DFT results

Q: What does r2SCAN give for trigonal ZnO in P3m1 ((0001) in-plane biaxial strain of +1.2%)?
A: The electron effective mass m* is 0.18 mₑ.
Experimentally, unstrained ZnO (P63mc) has an electron mass of 0.3 m_e.

Q: What does r2SCAN give for VPO5 in P42/mbc?
A: The electron effective mass m* is 2.91 mₑ.

Q: What does HSE06 give for Mg2CdHgTe4 in I-4 (-1.5% biaxial strain in the (001) plane)?
A: The electron effective mass m* is 0.14 mₑ.

Q: What does HSE06+D3 give for orthorhombic Ge2H6O2S in Cmcm (under uniaxial strain of -0.75% in the [010] direction)?
A: The electron effective mass m* is 0.77 mₑ.

Task: estimate the r2SCAN result for BaLaBS4 in C2/m.
Answer: electron effective mass m* 0.91 mₑ

Q: What does r2SCAN give for chalcopyrite CdSnP2 (+1.8% shear deformation between [110] and [001])?
A: The electron effective mass m* is 0.07 mₑ.
Experiment gives unstrained CdSnP2 (I-42d) an electron mass of 0.035 m_e (density-of-states).

Task: estimate the PBEsol result for rhombohedral MgCdSSe in R3m (in the unit cell of MgZnSSe).
Answer: electron effective mass m* 0.17 mₑ

Task: estimate the r²SCAN+D3(BJ) result for C2H9N4O4P in Cc (remark: doubtful: the cell isn't fully relaxed).
Answer: electron effective mass m* 3.35 mₑ

Q: What does PBEsol give for Na2ZrSO6 in R-3?
A: The electron effective mass m* is 0.53 mₑ.

Q: What does r2SCAN give for monoclinic CaPb2Te3 in C2/c (remark: doubtful)?
A: The electron effective mass m* is 0.20 mₑ.

Task: estimate the AK13 result for trigonal Cd2Al2S2Se3 in P-3m1.
Answer: electron effective mass m* 0.41 mₑ

Task: estimate the r²SCAN+D3(BJ) result for C4H9PO4Se in Pc (remark: doubtful).
Answer: electron effective mass m* 3.16 mₑ

Task: estimate the PBEsol+D3(BJ) result for tetragonal KNaTl2Cl8 in I-4 (under uniaxial strain of -3% in the [100] direction).
Answer: electron effective mass m* 0.53 mₑ

Task: estimate the r2SCAN result for tetragonal Cs3TaO4 in I-42m.
Answer: electron effective mass m* 0.48 mₑ

Task: estimate the mBJ result for Ge2TiSnO6 in Fm-3m.
Answer: electron effective mass m* 0.36 mₑ

Task: estimate the PBEsol result for TlC4O2F2 in P-1 (+0.75% uniaxial strain along [010]).
Answer: electron effective mass m* 1.47 mₑ

Q: What does r2SCAN give for monoclinic Zn4SeTe2S in Cm (under uniaxial strain of +1.6% in the [001] direction)?
A: The electron effective mass m* is 0.15 mₑ.

Task: estimate the MS1 result for monoclinic C7H4BrNS in P2_1.
Answer: electron effective mass m* 2.70 mₑ

Q: What does PBEsol give for orthorhombic Ta2MoO8 in Cmm2 (at a pressure of 5 GPa)?
A: The electron effective mass m* is 0.62 mₑ.

Task: estimate the rVV10 result for triclinic C16H10ZnN4O2 in P-1 (+2.4% strain along the [100] axis, no transverse cell relaxation) (remark: doubtful).
Answer: electron effective mass m* 4.74 mₑ

Q: What does r2SCAN give for rhombohedral SrB2PtO6 in R-3 ((0001) in-plane biaxial strain of -3.6%)?
A: The electron effective mass m* is 2.22 mₑ.

Q: What does PBEsol give for monoclinic Cd4ZnS3Te2 in Cm?
A: The electron effective mass m* is 0.08 mₑ.

Q: What does r2SCAN give for Cs4Ca4AsPSb2 in Aem2?
A: The electron effective mass m* is 0.53 mₑ.

Task: estimate the PBEsol result for orthorhombic InGa3Al2N6 in C222.
Answer: electron effective mass m* 0.19 mₑ